First-principles data

Formula	Symmetry	Case	Method	Remark	Result	experiment
V₂W₂BC₃	Cm	-	r²SCAN	-	average DOS within approximately ±0.4 eV of the Fermi level 0.474 states/eV per atom	-
tetragonal Fe₂B	-	-	rSCAN	-	average DOS within approximately ±0.4 eV of the Fermi level 0.477 states/eV per atom; spin polarization near the Fermi level -44.72 %; maximum site-projected spin moment 2.428 μ_B	ordered moment = 1.9 μB (tetragonal CuAl2-type, for Fe)
orthorhombic Cu₂GeSe₃	Imm2	Pb atom occupying a Ge lattice site (PbGe), 1 out of 5	HISS	doubtful: the average over energy may be far from the value at the Fermi level itself, and can even change the other way	average DOS within approximately ±0.4 eV of the Fermi level 0.084 states/eV per atom	-
Mo₃VSe₈	P6̄m2	neutral Se vacancy (Vac_Se) (site 4 of 4), 36 atoms per supercell	rVV10	-	average DOS within approximately ±0.4 eV of the Fermi level 0.230 states/eV per atom; spin polarization near the Fermi level -20.47 %; total spin magnetic moment of the cell 2.733 μ_B; maximum site-projected spin moment 0.902 μ_B	-
Ti₃TaAl₄	C2/m	Ga atom occupying an Al lattice site (GaAl) (site 1 of 2), 1 out of 16	r2SCAN+SOC	-	average DOS within approximately ±0.4 eV of the Fermi level 0.677 states/eV per atom	-
Nb6CP2	C2/m	neutral Nb vacancy (15-fold site), 27-atom cell	r2SCAN-L	-	average DOS within approximately ±0.4 eV of the Fermi level 0.451 states/eV per atom	-
Sc₂Pd₅Al	Pbam	Pt atom occupying a Pd lattice site (PtPd) (next to 2 Al, 7 Pd and 4 Sc), 1 out of 20	TM	-	average DOS within approximately ±0.4 eV of the Fermi level 0.519 states/eV per atom	-
LaSc₃Al₈	P3m1	-	r²SCAN	-	average DOS within approximately ±0.4 eV of the Fermi level 0.537 states/eV per atom	-
Ti4CoSn	P4/mcc	Cd substituting for Sn, 1 in 4	r²SCAN	-	average DOS within approximately ±0.4 eV of the Fermi level 1.244 states/eV per atom	-
La2Ir3PdAl4	P-4m2	Cd substituting for Pd, 1 in 4	TM	-	average DOS within approximately ±0.4 eV of the Fermi level 0.678 states/eV per atom	-
orthorhombic SrCuO₂	-	N atom occupying an O lattice site (NO) (3-fold site), 1 out of 16	r²SCAN	-	average DOS within approximately ±0.4 eV of the Fermi level 0.191 states/eV per atom	-
B8 aluminium arsenide	-	bismuth-on-aluminum substitution, 6.25% Bi	HSE	-	average DOS within approximately ±0.4 eV of the Fermi level 0.165 states/eV per atom	-
YScNb2Ge2	P4mm	-	r2SCAN-L	-	average DOS within approximately ±0.4 eV of the Fermi level 0.781 states/eV per atom	-
Y4AlCl5	P-1	-	SOGGA	-	average DOS within approximately ±0.4 eV of the Fermi level 0.386 states/eV per atom	-
La₆Ga₂NO	I4/mmm	-	mTASK	-	average DOS within approximately ±0.4 eV of the Fermi level 0.409 states/eV per atom	-
Ti₂AlC MAX phase	P6₃/mmc	Ir atom occupying an Al lattice site (IrAl), with 25% iridium	vdW-DF3-opt1	-	average DOS within approximately ±0.4 eV of the Fermi level 0.482 states/eV per atom	-
ZrAsS	C2/m	neutral N at an interstitial site (Nᵢ), 30 atoms per supercell	rMS-RPBEl	-	average DOS within approximately ±0.4 eV of the Fermi level 0.136 states/eV per atom	-
NbWS3Se	-	neutral Se-on-S antisite (site 2 of 3) in a sheet, 36-atom cell	r²SCAN	-	average DOS within approximately ±0.4 eV of the Fermi level 0.399 states/eV per atom	-
WNiSi	Pnma	-	HISS	-	average DOS within approximately ±0.4 eV of the Fermi level 0.266 states/eV per atom	-
pyrolusite (MnO₂)	-	neutral Mn vacancy (VMn), 24 atoms per supercell	GGA-PBEsol	-	average DOS within approximately ±0.4 eV of the Fermi level 0.475 states/eV per atom; spin polarization near the Fermi level -15.33 %; total spin magnetic moment of the cell 3.495 μ_B; maximum site-projected spin moment 1.978 μ_B	-
Ta₇Ir₆	R3̄m	W atom occupying a Ta lattice site (WTa) (15-fold site), 1 out of 28	GGA-PBEsol	-	average DOS within approximately ±0.4 eV of the Fermi level 0.798 states/eV per atom	-
ordered WVS₂.₅Te₁.₅	P3m1	-	rVV10	-	average DOS within approximately ±0.4 eV of the Fermi level 0.387 states/eV per atom; spin polarization near the Fermi level -21.94 %; maximum site-projected spin moment 0.809 μ_B	-
Hf₂VPd₂Ni₂As₄	Pm	-	r²SCAN	-	average DOS within approximately ±0.4 eV of the Fermi level 0.350 states/eV per atom; spin polarization near the Fermi level 31.36 %; maximum site-projected spin moment 1.769 μ_B	-
ordered PtSSe₀.₅Te₀.₅	P3m1	neutral Se vacancy (VSe) (site 1 of 2), 36 atoms per supercell	r²SCAN	-	average DOS within approximately ±0.4 eV of the Fermi level 0.245 states/eV per atom	-
Hf2Ni2Si3	P21/m	-	r2SCAN+SOC	-	average DOS within approximately ±0.4 eV of the Fermi level 0.389 states/eV per atom	-
ordered ZrTaSe₃.₅S₀.₅	P3m1	large pair separation	HISS	-	average DOS within approximately ±0.4 eV of the Fermi level 0.285 states/eV per atom	-
Ti2SiGe	Pmmm	neutral Si-on-Ge antisite, 32-atom cell	GGA-PBEsol	-	average DOS within approximately ±0.4 eV of the Fermi level 0.638 states/eV per atom	-
BaIrF6	R-3m	La substituting for Ba, 1 in 8	GGA-PBEsol	-	average DOS within approximately ±0.4 eV of the Fermi level 0.664 states/eV per atom; spin polarization near the Fermi level -51.89 %; total spin magnetic moment of the cell 7 μ_B; maximum site-projected spin moment 0.506 μ_B	-
Ti₃TaCo₄Si₄	Pmm2	-	LDA	-	average DOS within approximately ±0.4 eV of the Fermi level 0.848 states/eV per atom	-
Pt2NiCu5	Pbam	neutral Cu-on-Pt antisite, 32-atom cell	r2SCAN+rVV10	-	average DOS within approximately ±0.4 eV of the Fermi level 0.650 states/eV per atom	-
TiCuSb	I4/mmm	neutral Ti vacancy (VTi), 30 atoms per supercell	GGA-PBEsol	-	average DOS within approximately ±0.4 eV of the Fermi level 0.529 states/eV per atom	-
Ba₃Au₄	R3̄	Pt atom occupying an Au lattice site (PtAu) (site 1 of 3), 1 out of 16	HISS	-	average DOS within approximately ±0.4 eV of the Fermi level 0.444 states/eV per atom	-